Simulation summary

Compound	Space group	Method	Volume [A^3/atom]	experiment
nickel(II) sulfide	R-3m	DFT (LDA)	15	NiS (R3m): volume 13.96 Å³/atom (diffraction)